First-principles data

| Crystal | Space group | Case | measured | Theory | Remark | Result |
|---|---|---|---|---|---|---|
| ScAlN₂ | P4/mmm, #123 | (110) surface plane, 6.5 Å film | - | PBE | - | ionization energy 3.6 eV |
| K₂Ga₃ | I4/mmm, #139 | - | - | LDA | - | calculated widest gap near the Fermi level 0.219 eV; calculated gap between filled and empty levels 0.219 eV |
| TiVO4 | Pmc21 | - | - | PET-OMat-S (machine-learned potential) | - | shear modulus (Hill average) 25.64 GPa; Young's modulus (Hill average) 67.94 GPa; Poisson's ratio (Hill average) 0.325; longitudinal speed of sound in a polycrystal 6.069 km/s; transverse speed of sound in a polycrystal 3.092 km/s; elastic Debye temperature 402.8 K |
| Hg₂AlIn₃Se₈ | C2, #5 | - | - | PW91 | - | formation energy -0.6 eV per atom |
| InGaNAs | P3m1, #156 | neutral antisite In on the Ga sublattice, 36-atom cell | - | PBEsol | - | density of states within about 0.4 eV of the Fermi level 0.302 states/eV per atom |
| rhombohedral CrCl3 | R-3 | - | ordered moment = 2.86 μB (for Cr, at 5.5 K, by neutron diffraction, on a single crystal) | r2SCAN+rVV10 | - | hole mass (harmonic mean over directions) 2.768 m_e; largest spin moment on one atom 2.955 μB |
| HfZr₂CN₂ | Imm2, #44 | - | - | PET-OMAD-S (machine-learned potential) | - | formation energy -1.7 eV per atom |
| ScIn2AlN4 | - | (010) film, about 8 Å thick (on the ordered crystal's own axes), with As for the outermost N | - | PBEsol | - | electron affinity 4.5 eV |
| CdZnAl2Ga2O8 | Imm2 | - | - | PBEsol | - | electron effective mass 0.27 electron masses |
| Rh3Co2Ni | R32 | - | - | PBEsol | - | formation energy 0.1 eV per atom |
| NbBiCl | P3m1, #156 | - | - | LDA | doubtful: it includes the strain energy of another functional's geometry | formation energy -0.6 eV per atom |
| chalcopyrite ZnGeAs₂ | I4̄2d, #122 | (110) surface plane, 4.1 Å film | - | PBE | - | ionization energy 5.4 eV |
| In₃SbAs₂ | Cmc2₁, #36 | - | - | MACE-MPA-0 (machine-learned potential) | - | volume 32 Å³ per atom |
| ZrTiSe₃Te | Pm, #6 | isolated sheet, 2 layers | - | r2SCAN+D3(BJ) | - | calculated band gap 0.0 eV |
| InGaAlAs3 | P3m1 | (11-20) surface, 8.3 Å film | - | HSE06 | - | electron affinity 3.7 eV |
| Hf2SnS6 | - | neutral S vacancy (next to 3 Hf) in a sheet, 27-atom cell | - | r2SCAN | doubtful | work function 5.2 eV |